First-principles data

hcp Cu in P6$_3$/mmc, No. 194 ((0001) in-plane biaxial strain of -2%) was studied in EAM (force field), where its min. optical phonon freq. at Γ (imag. as negative) equals 106.2 cm-1.
phenacite-type Ge$_3$N$_4$ (-1.5% strain applied along the [0001] axis) was studied in PBE, where its V/N equals 13 A^3/atom.
Li2PbHfSe4 in Pmm2 (at 2 GPa) was studied in PBEsol, where its lattice parameter a equals 3.840 Å, its b-axis lattice constant equals 5.395 Å, its cell length c equals 8.379 Å, its ρ$_{calc}$ equals 6.846 g/cm³ and its mean nearest-neighbour (NN) spacing equals 2.676 Å.
tetragonal ordered RbCuSe$_{0.5}$Te$_{0.5}$ in P4mm, No. 99 was studied in PBEsol, where its formation energy per atom equals -0.5 eV/atom.
orthorhombic ordered TiSi$_{0.5}$Ge$_{0.5}$ in Immm, No. 71 was studied in PET-OMAD-S (machine-learned potential), where its bulk modulus B$_0$ equals 127 GPa.
Li2NbOsO6 in R3 was studied in LDA, where its formation energy per atom equals -2.3 eV/atom.
hexagonal potassium manganese telluride K$_6$MnTe$_4$ in P6$_3$mc, No. 186 (collinear AFM, moments changing sign from one (0001) plane to the next) was studied in HSEsol, where its calculated band-gap energy equals 2.5 eV.
Within GFN1-xTB (tight binding), trigonal ordered Sn$_{0.125}$Si$_{0.875}$C in P3m1, No. 156 ((0001) in-plane biaxial strain of +1.6%) is found to have a V/N of 12 A^3/atom.
tetragonal lithium magnesium manganese oxide LiMg$_{14}$MnO$_{16}$ in P4/mmm, No. 123 was studied in PBEsol, where its ρ$_{calc}$ equals 3.678 g/cm³, its mean nearest-neighbour (NN) spacing equals 2.047 Å, its lattice parameter a equals 8.399 Å, its cell length c equals 4.212 Å and its Mn-site bond length averaged over the 6 nearest neighbours equals 2.036 Å.
Within GLLB-SC, a sheet of SnGeTe2 is found to have a conduction-band effective mass of 0.13 mₑ.
orthorhombic ordered W$_{0.5}$Mo$_{0.5}$S$_{0.5}$TeSe$_{0.5}$ in Pmn2$_1$, No. 31 was studied in MACE-MPA-0+D3(BJ) (machine-learned potential), where its V/N equals 22 A^3/atom.
Within LDA, cubic Nb-Mn-Al compound NbMn$_2$Al in Fm-3m, No. 225 ((001) in-plane biaxial strain of +0.5%) is found to have a mean density of states in a window of roughly ±0.2 eV centred on E$_F$ of 0.851 states/eV per atom, an average v$_F$ of 2.224 10⁵ m/s, a degree of spin polarisation around E$_F$ of -84.29 % and a maximum site-projected spin moment of 1.097 μB.
Ga5AlN4As2 in P3m1 was studied in PET-MAD-S 1.6 (machine-learned potential), where its formation energy per atom equals -0.3 eV/atom.
Within PBEsol, cuprite (Cu$_2$O) (+1.5% strain applied along the [111] axis) is found to have a lattice parameter a of 4.233 Å, a ρ$_{calc}$ of 6.268 g/cm³, a mean nearest-neighbour (NN) spacing of 1.833 Å, a min. O–1NN distance of 1.833 Å, a maximum first-shell bond length around oxygen of 1.835 Å and a strain averaged over the two transverse directions of -0.731 %. As measured, unstrained Cu2O (cubic, Pn-3m) has a density of 6 g/cm³ (298 K). As measured, unstrained Cu2O (cuprite, Pn-3m) has a = 4.28 Å.
Within PBE0@PBE, tetragonal hafnium oxide HfO$_2$ in P4$_2$/nmc, No. 137 is found to have a calculated band-gap energy of 7.2 eV. In the lab, HfO2 (P21/c) shows a band gap of 5.9 eV.
rhombohedral ordered In$_{0.4}$Sc$_{0.6}$N in R-3m, No. 166 was studied in PBEsol, where its calculated band-gap energy equals 0.6 eV.